Simulation summary

Compound & Symmetry & Case & Functional & Remark & Result & experimental value \\
\hline
CeY & R-3m & - & DFT-PBE & - & theoretical band gap 0.00 eV & - \\
GeSSe & P2_1/m & - & DFT (r2SCAN) & doubtful & density of states within about 0.2 eV of the Fermi level 0.053 states/eV per atom & - \\
Ga2AlP2As & P3m1 & (0001) biaxial strain, ε = -2.4% & GFN1-xTB (tight binding) & - & volume 21.6 Å³ per atom & - \\
Rb2Au2I5Cl & Cm & (100) biaxial strain, ε = -2% & DFT (r2SCAN) & - & volume 38.6 Å³ per atom & - \\
CoCuAl2 & P4/mmm & - & PW91 & - & net moment 0.11 μB per atom & - \\
θ-Al2O3 & - & (001) biaxial strain, ε = +1.6% & DFT-PBE & - & hole mass (harmonic mean over directions) 4.293 m_e; energy relative to the unstrained cell 5.888 meV/atom; mean in-plane stress, positive in tension 6.069 GPa & - \\
InGaP2 & P3m1 & P3m1 order with 12% unlike pairs & DFT (LDA) & - & density 4.637 g/cm³; mean distance to the nearest neighbour 2.403 Å; lattice constant a 3.948 Å; lattice constant c 26.16 Å & - \\
AuAl2 & Fm-3m & same cell size and shape as AuIn2 & DFT-PBEsol & - & elastic constant C44 27.77 GPa; Drude plasma energy (mean over directions) 6.777 eV; resistivity times mean free path, ρλ (mean over directions) 11.80 10⁻¹⁶ Ω m²; Poisson's ratio (Hill average) -0.018; longitudinal speed of sound in a polycrystal 2.741 km/s; transverse speed of sound in a polycrystal 1.955 km/s & - \\
MgBeSe2 & R-3m & - & vdW-DF-cx & doubtful: the cell isn't fully relaxed & energy of formation -0.83 eV per atom & - \\
MnFe4 & I4/mmm & (001) biaxial strain, ε = +1% & MEAM (force field) & doubtful: it relaxed to a cell whose proportions differ from the given one's by over 8% & energy relative to the unstrained cell 0.730 meV/atom; mean in-plane stress, positive in tension 0.911 GPa & - \\
Al2Ga2P3As & Pm & -0.8% uniaxial strain along [100] & r²SCAN+D4 & - & mean electron mass 0.30 electron masses & - \\
rocksalt KCl & - & - & DFT (r2SCAN) & - & melting point 955.1 K & melting point = 776 °C (sylvite) \\
HfZrO4 & Cmmm & - & SevenNet-0 (machine-learned potential) & without LO-TO splitting & top optical phonon 728 cm⁻¹ & - \\
LaAgZn & P-6m2 & on the lattice of LaAgCu & DFT (LDA) & - & density of states within about 0.2 eV of the Fermi level 0.876 states/eV per atom; mean Fermi velocity 3.831 10⁵ m/s & - \\
YSc4N5 & I4/m & - & DFT (r2SCAN) & without LO-TO splitting & top optical phonon 578 cm⁻¹ & - \\
TiGeO4 & Pmn21 & - & DFT-PBE & without LO-TO splitting & top optical phonon 776 cm⁻¹ & - \\
Hf4WSi5 & R-3m & pressurized to 6 GPa & DFT (r2SCAN) & - & density of states within about 0.2 eV of the Fermi level 0.226 states/eV per atom & - \\
Ga3PNSb & Imm2 & - & MACE-MPA-0 (machine-learned potential) & doubtful: it relaxed to a cell whose proportions differ from the given one's by over 8% & volume 19.7 Å³ per atom & - \\
YSeH & P-6m2 & - & PET-OMAD-S+D3(BJ) (machine-learned potential) & - & lowest optical phonon at the zone centre (negative if imaginary) 207.7 cm⁻¹ & - \\
Ge3Si2C & P3m1 & (11-20) biaxial strain, ε = +2% & GFN1-xTB (tight binding) & - & density of states within about 0.2 eV of the Fermi level 0.147 states/eV per atom; energy relative to the unstrained cell 3.700 meV/atom; mean in-plane stress, positive in tension 1.455 GPa & - \\
Pt5RuGe2Si & Pm & - & DFT (r2SCAN) & - & theoretical band gap 0.00 eV & - \\
K2NiO2 & I4/mmm & -1% biaxial strain in the (001) plane & PET-OMat-S (machine-learned potential) & without LO-TO splitting & top optical phonon 768 cm⁻¹ & - \\
Ti10CrSb5 & I422 & - & DFT-PBE & - & energy of formation -0.44 eV per atom & - \\
Sr3MgNb2O9 & P-3m1 & - & DFT (r2SCAN) & doubtful & hole mass (harmonic mean over directions) 1.256 m_e & - \\
rocksalt TiC & Fm-3m & - & GFN1-xTB (tight binding) & without LO-TO splitting & top optical phonon 381 cm⁻¹ & - \\
ZrHf3O8 & P2/m & - & vdW-DF-cx & doubtful & mean electron mass 0.92 electron masses & - \\
NaInI4 & P3m1 & - & DFT (LDA) & - & volume 33.4 Å³ per atom & NaInI4 (P21/c): volume = 42.34 Å³/atom (diffraction) \\
Co4SiGe3 & R3 & +2% biaxial strain in the (0001) plane & MACE-MPA-0 (machine-learned potential) & - & energy relative to the unstrained cell 10.04 meV/atom; mean in-plane stress, positive in tension 6.460 GPa & - \\
IrPd3Si4 & P4mm & - & DFT-PBE & - & volume 14.3 Å³ per atom & - \\
Pb2HfZrO6 & I4/m & - & HSE06@PBE & - & theoretical smallest direct gap 3.358 eV & - \\
Ag3Cu3Sn2 & Amm2 & -0.8% biaxial strain in the (001) plane & DFT-PBEsol & - & density of states within about 0.2 eV of the Fermi level 0.262 states/eV per atom; mean in-plane stress, positive in tension -1.154 GPa & - \\
Cu3Zn3OS5 & P3m1 & pressurized to 3 GPa & PBE+D3(BJ) & - & lattice constant a 3.654 Å; lattice constant c 17.03 Å; density 4.747 g/cm³; mean distance to the nearest neighbour 2.132 Å; shortest distance from S to its first shell of neighbours 1.659 Å; longest distance from S to its first shell of neighbours 2.347 Å & - \\